[r2SCAN] orthorhombic perovskite strontium hafnate (#62): computed least direct gap = 4.77 eV; vs measured: SrHfO3 (Pnma): band gap 6.1 eV (film, spectroscopic ellipsometry)
[r2SCAN] TbNi4Si (#65): density = 8.79 g/cm³, states at Fermi level = 0.60 per eV per atom
[G₀W₀@r2SCAN] calcite-type AlBO3 (R-3c): least direct gap by G0W0 from r2SCAN = 9.56 eV, excess of the least direct gap over the band gap by G0W0 from r2SCAN = 0.13 eV
[PBEsol] Si-face 3C-SiC(111) terminated with 2/3 ML CN and 1/3 ML I under −2% strain (remark: counted from the hydrogen-terminated face): added surface stress = -6.73 N/m
[r2SCAN+rVV10] Ga4As2Se3 (Imm2): formation energy = -0.6 eV/atom
[RPBE] Pd6As2P (11-21) (#189): adsorption energy of C by RPBE = 3.34 eV, adsorption energy of CH3 by RPBE = 0.79 eV, adsorption energy of C less that of CH3 by RPBE = 2.55 eV
[vdW-DF-cx] PbMgGe2Cl14 (#163): formation energy = -1.1 eV/atom
[our DFT code (r2SCAN)] MoS2–WS2 alloy (10% WS2) doped with Ta to 10^19.3 cm⁻³, grown at 1100 °C, anion share 0.75 and a hydrogen partial pressure of 10^−2 bar, with a post-growth anneal at 500 °C (remark: hydrogen from H2 or its compound with the anion, whichever gives it the lower chemical potential): log10 of the holes per cm³ = 18.77, acceptor level = 0.0992 eV, log10 of the solubility per cm³ = 20.86, supersaturation = -0.979 eV
[r2SCAN+rVV10] Th2TlC2Te2 (001) (#12): surface energy = 0.3 J/m2
[r2SCAN+rVV10] Ba2TeF2 (#139): volume = 26 Å³/atom
[r2SCAN+rVV10] Rb6Sr3P4S16 (#81), spin polarization neglected: computed least direct gap = 2.92 eV
[VASP (PBEsol)] copper-doped ZnTe with a dopant concentration of 10^17.5 cm⁻³, grown at 320 °C and anion share 1 (remark: an upper limit): log10 of the compensating charge per cm³ = 12